Calculated properties

r²SCAN+D4 run on perovskite MnGdO₃ finished: formation energy = -3.0 eV atom⁻¹
BLYP run on zircon-type TmPO₄ finished: formation energy = -3.1 eV atom⁻¹; vs lab value: formation enthalpy = -1965 kJ/mol (powder, 298.15 K, oxide-melt solution calorimetry)